DFT results

HSE06+D3 run on monoclinic zinc metagermanate (P21/m) finished: mass density = 5.032 g/cm³, average nearest-neighbor distance = 1.790 angstrom, a-axis length = 5.539 angstrom, lattice parameter b = 2.993 angstrom, lattice parameter c = 7.485 angstrom, lattice angle β of the conventional cell = 98.36 °
r2SCAN run on TaV2Ge2 (P4/mbm), +2% uniaxial strain along [100] (remark: doubtful: two programs disagree under PBEsol) finished: absorption index k at 589 nm = 3.121
sX-LDA run on tetragonal SbTeO (I4/mmm) finished: theoretical energy band gap = 0.0 eV
LDA run on monoclinic C6BrCl2N3O6 (C2), at p = 1.5 GPa (remark: doubtful) finished: hole effective mass (harmonic mean over directions) = 1.853 m_e
PET-MAD-S 1.6 (machine-learned potential) run on rhombohedral TiSn3S7Se (R3m) finished: single-crystal elastic constant C44 = 26.93 GPa, Voigt-Reuss-Hill Poisson ratio ν_VRH = 0.253, longitudinal acoustic velocity (polycrystalline average) = 4.442 km/s, isotropic aggregate V_S = 2.554 km/s, Debye temperature derived from elastic moduli = 295.7 K
PET-OMat-S (machine-learned potential) run on orthorhombic Cd2Hg2SeTe3 (Ima2) finished: G_H = 12.92 GPa, VRH Young's modulus = 34.55 GPa, maximum phonon frequency at Γ (simulation cell) = 153.3 cm⁻¹, energy difference ΔE with respect to the Amm2 ordered configuration = 5.661 meV per atom, Voigt-Reuss-Hill Poisson ratio ν_VRH = 0.337, longitudinal acoustic velocity (polycrystalline average) = 2.859 km/s
r2SCAN run on monoclinic Pt4SiGe3 (Pm), biaxial ε_∥ = -2%, (100) plane finished: maximum first-shell bond length around platinum = 3.119 angstrom, out-of-plane strain normal to (100) = 2.307 %
PBEsol run on orthorhombic TiNiGe4 (F222) (remark: without LO-TO splitting) finished: maximum zone-center phonon frequency (no LO-TO splitting) = 338 cm⁻¹
PBEsol run on GdLa3O (P4/mmm) finished: a-axis length = 5.089 angstrom, lattice parameter c = 5.077 angstrom, mass density = 7.452 g/cm³, average nearest-neighbor distance = 2.752 angstrom
HSE06 run on tetragonal GdCr2Ge2 (I4/mmm), lattice fixed to that of NpCr2Ge2 finished: theoretical energy band gap = 0.0 eV
SevenNet-0 (machine-learned potential) run on rhombohedral Ga5P2BiSb2 (R3m) finished: single-crystal elastic constant C44 = 14.72 GPa, Voigt-Reuss-Hill Poisson ratio ν_VRH = 0.332, longitudinal acoustic velocity (polycrystalline average) = 3.506 km/s, isotropic aggregate V_S = 1.760 km/s, Debye temperature derived from elastic moduli = 196.9 K
LDA run on Ca2B2SiO7 (P-421m), +1% uniaxial strain along [100] finished: average electron effective mass = 0.59 m_e
B3PW91 run on MgCu2F8 (I422) finished: onset energy of strong light absorption (abs. coeff. 10/μm) = 4.053 eV, optical reflectance for 589 nm light = 7.652 %, real refractive index (589 nm) = 1.765, absorption index k at 589 nm = 0.000, real refractive index (193 nm) = 2.186, absorption index k at 193 nm = 1.352
optB86b-vdW run on cubic LuCu6O8 (Fm-3m) finished: theoretical energy band gap = 0.0 eV
HSE06 run on triclinic KRbSe2O8F2 (P1), biaxial ε_∥ = -1%, (010) plane finished: theoretical energy band gap = 5.7 eV
HSE06 run on KTP-type RbTiPO5, at p = 2.5 GPa (remark: doubtful) finished: average electron effective mass = 2.00 m_e
r2SCAN run on monoclinic Ni3GeSe4 (Pc) finished: theoretical energy band gap = 0.0 eV
EAM (force field) run on trigonal Ti3MoAl2 (P-3m1), +1.5% [0001] uniaxial strain finished: total energy per atom referenced to zero strain = 1.744 meV per atom, longitudinal stress in uniaxial tension (+) or compression (−) = 2.090 GPa
PET-OMat-S (machine-learned potential) run on orthorhombic HfZr3Mo2Si4 (Imma) finished: isotropic aggregate V_S = 3.833 km/s, Debye temperature derived from elastic moduli = 490.6 K
PBEsol run on rhombohedral Rh3Cu2 (R-3m) finished: N(E) within ~0.2 eV of E_F = 1.045 states/eV per atom
LAK run on ScAgSi2 (P4/nmm) finished: N(E) within ~0.2 eV of E_F = 0.416 states/eV per atom
PET-MAD-S 1.6+D3(BJ) (machine-learned potential) run on triclinic C6Al2Cl10N2S4 (P-1), at p = 6 GPa finished: mean atomic volume = 17 A^3/atom [expt.: C6Al2Cl10N2S4 (P-1) at ambient pressure: volume 22.63 Å³/atom (293 K, diffraction)]
PET-OMAD-S (machine-learned potential) run on rhombohedral Ti4C3Pb (R-3m) finished: bulk modulus B_0 = 158 GPa
revPBE0 run on C3H5AuClN (P21/m), at 2 GPa finished: theoretical minimum vertical band gap = 5.382 eV